Formula; Space group; Case; Functional; Remark; Result; measured
crocoite (lead chromate); -; (001)-oriented surface, 6.9 Å film; DFT (PBEsol); doubtful; surface energy σ 0.21 J/m2; -
MgCd2ZnO4; Pm; neutral Cd vacancy (site 2 of 2), 32-atom cell, from the pure elements; DFT (PBEsol); -; defect formation enthalpy ΔHf 4.81 eV; -
3C-silicon carbide; F4̄3m, No. 216; -; DFT (PBE); -; calculated minimum vertical band gap 4.526 eV; smallest direct gap = 6.0 eV (3C, 298 K)
SnHfS₂Se₂; -; 2D slab; DFT-LDA; -; calculated band gap 0.00 eV; -
CoNiTe4; P-3m1; -; DFT (PBE); -; average DOS within approximately ±0.2 eV of the Fermi level 0.453 states/eV per atom; -
monoclinic AlGa₂InO₆; Cm, No. 8; -; DFT (PBE); -; average volume per atom 11.6 Å3/atom; -
orthorhombic Hg₅S₂Se₂Te; Imm2, No. 44; -; PET-OMat-S (machine-learned potential); -; average volume per atom 30.4 Å3/atom; -
orthorhombic CdYRbN₂; P222, No. 16; -; optB88-vdW; -; directionally averaged hole effective mass (harmonic mean) 2.427 m_e; -
trigonal GaIn₂Te₂Se; P3m1, No. 156; -; revPBE; -; average DOS within approximately ±0.2 eV of the Fermi level 0.380 states/eV per atom; -
trigonal TaGeSi; P3₂12, No. 153; (0001)-oriented surface, 6.7 Å film; DFT (PBE); -; E_vac − EF 4.27 eV; -
Al4P3As; Amm2; neutral P vacancy (site 2 of 2), 32-atom cell, from the pure elements; DFT (PBEsol); -; defect formation enthalpy ΔHf 4.07 eV; -
cubic IrSrP; P2₁3, No. 198; neutral P vacancy defect (VP), 24-atom cell, from the pure elements; vdW-DF; doubtful: it includes the strain energy of another functional's geometry; defect formation enthalpy ΔHf 3.16 eV; -
tetragonal Pb₃CdO₄; P4mm, No. 99; 2D slab, 1 layer; HSE06@PBE; doubtful; E_vac − E_CBM 2.51 eV; -
GeSb2Te4; R3m; sheet, 1 layer; DFT-LDA; -; cleavage energy 0.34 J/m2; -
cubic CoVSi; F4̄3m, No. 216; neutral Si-on-vanadium antisite (Si_V), 24-atom cell; DFT (PBE); doubtful: the moment doesn't fit the electron count, so bands are partly filled on this k-mesh; "total magnetization of the cell 0.883 μ_B; largest single-site spin moment (m_max) 0.058 μ_B"; -
tetragonal PdNbY; I4mm, No. 107; (110)-oriented surface, 11.4 Å film; PET-OMat-S (machine-learned potential); -; surface energy σ 1.15 J/m2; -
cubic SnAgLi₂; Fm3̄m, No. 225; -; MACE-MPA-0 (machine-learned potential); -; average volume per atom 17.2 Å3/atom; volume = 17.68 Å³/atom (diffraction)
Al2PSb; P-4m2; neutral Al-on-Sb antisite, 32-atom cell; mBJ; -; "total magnetization of the cell 2 μ_B; largest single-site spin moment (m_max) 0.151 μ_B"; -
monoclinic Sn₂Ni₃Sb₂; C2/m, No. 12; -; SevenNet-0 (machine-learned potential); without LO-TO splitting; highest-frequency Γ mode without LO–TO splitting 190 cm^-1; -
GeBiSbSe4; -; sheet; DFT-LDA; -; calculated E_LUMO − E_HOMO 0.000 eV; -
monoclinic Ni₂Fe₃; C2/m, No. 12; -; EAM (force field); without LO-TO splitting; highest-frequency Γ mode without LO–TO splitting 426 cm^-1; -
cuprostibite (dicopper antimonide); -; (100)-oriented surface, 10.1 Å film; WC; -; calculated band gap 0.00 eV; bulk Cu2Sb (P4/nmm): band gap = 0 eV (a metal, no gap)
monoclinic Ga₆TeSe₅; Cm, No. 8; 2D slab, 1 layer; PBE+D3(BJ); doubtful; ionization potential 5.54 eV; -
alpha-quartz GeO2; P3121; (0001) surface, 7.5 Å film; DFT-LDA; -; ionization potential 8.47 eV; -